First-principles data

VWO4 (P2/c) by DFT-PBE → ΔE_f -2.11 eV atom⁻¹
PtNi (Pm-3m) by DFT (LDA) → ΔE_f -0.01 eV atom⁻¹; vs expt.: PtNi (P4/mmm): formation enthalpy = -19 kJ/mol, or -0.096 eV/atom (298 K, calorimetry)